Crystal & Symmetry & System & observed & Method & Remark & Highest phonon wavenumber at q = 0 (without LO–TO splitting) [cm⁻¹] \\
\hline
orthorhombic MgRhZn & Amm2 & +2% (100) biaxial strain & - & r²SCAN & without LO-TO splitting & 332 \\
orthorhombic CrWN$_2$ & Pmm2 & - & - & PET-OMAD-S (machine-learned potential) & without LO-TO splitting & 626 \\
tetragonal ScMo$_5$ & P4/mmm & - & - & PET-MAD-S 1.6 (machine-learned potential) & without LO-TO splitting & 255 \\
orthorhombic NbO$_2$F & Imma & - & - & PBEsol & without LO-TO splitting & 993 \\
orthorhombic Cs$_4$BiAsSb$_4$ & Fmm2 & lattice fixed to that of Fr$_4$BiAsSb$_4$ & - & PBEsol & without LO-TO splitting & 230 \\
PbFCl-type BaFCl & - & shear strain of +2.4% between the [001] and [110] directions & - & r²SCAN & without LO-TO splitting & 285 \\
rhombohedral SrCaNBr & R$\bar{3}$m & - & - & PBEsol & without LO-TO splitting & 464 \\
monoclinic ordered BeZnSe$_{1.5}$S$_{0.5}$ & Cm & - & - & PBEsol & without LO-TO splitting & 530 \\
rhombohedral Cd$_4$Zn$_3$S$_6$Se & R3m & 3 GPa & - & MACE-MPA-0 (machine-learned potential) & without LO-TO splitting & 331 \\
tetragonal Ca$_2$RhAgN & P4/mmm & - & - & SG4 & without LO-TO splitting & 801 \\
ReSSe & C2/m & - & - & optPBE-vdW & without LO-TO splitting & 337 \\
tetragonal ordered Zr$_{2.5}$Ti$_{0.5}$Sn & I4/mmm & - & - & PBEsol & without LO-TO splitting & 212 \\
tetragonal AgCa$_2$GaSe$_4$ & I$\bar{4}$2m & - & - & PBEsol & without LO-TO splitting & 228 \\
orthorhombic Co$_2$N & Pnnm & shear strain of +3.6% between the [001] and [100] directions & - & PET-OMAD-S (machine-learned potential) & without LO-TO splitting & 653 \\
hexagonal W$_3$Se$_2$Te$_4$ & P$\bar{6}$m2 & -1.6% strain applied along the [0001] axis & - & rVV10 & without LO-TO splitting & 273 \\
rhombohedral WCl$_3$ & R$\bar{3}$c & - & - & MACE-MPA-0 (machine-learned potential) & without LO-TO splitting & 303 \\
trigonal SrZn$_2$P$_2$ & P$\bar{3}$m1 & 3 GPa & SrZn2P2 (P-3m1): highest zone-centre phonon 313 cm⁻¹ (film, Raman) & PBEsol & without LO-TO splitting & 312 \\
monoclinic K$_6$Zn$_3$O & C2/m & - & - & MACE-MPA-0 (machine-learned potential) & without LO-TO splitting & 252 \\
Nb$_2$GaC MAX phase & - & -0.75% (0001) biaxial strain & - & HSE06 & without LO-TO splitting & 670 \\
monoclinic LaScGe$_2$O$_7$ & C2 & - & - & PBEsol & without LO-TO splitting & 815 \\
AuAl & P-6m2 & - & - & r²SCAN & without LO-TO splitting & 236 \\
Zr2AgZn & P4/mmm & - & - & HSE12s & without LO-TO splitting & 182 \\
wurtzite BeSe & P63mc & +4.5% shear strain between [1-100] and [11-20] & BeSe (F-43m): highest zone-centre phonon 501 cm⁻¹ (film, Raman scattering) & r²SCAN & without LO-TO splitting & 561 \\
orthorhombic Nb$_5$Pb$_3$ & Cmmm & - & - & r²SCAN & without LO-TO splitting & 222 \\